We ran HSE06 on MoSeS (Pmma) and found that its calculated band gap is 1.49 eV. In experiments on MoSeS (P3m1), the optical gap is 1.68 eV (film, 1 layer, photoluminescence).
When CsIr2As2 (I4/mmm) is calculated with r2SCAN+rVV10, the bulk modulus is 65 GPa.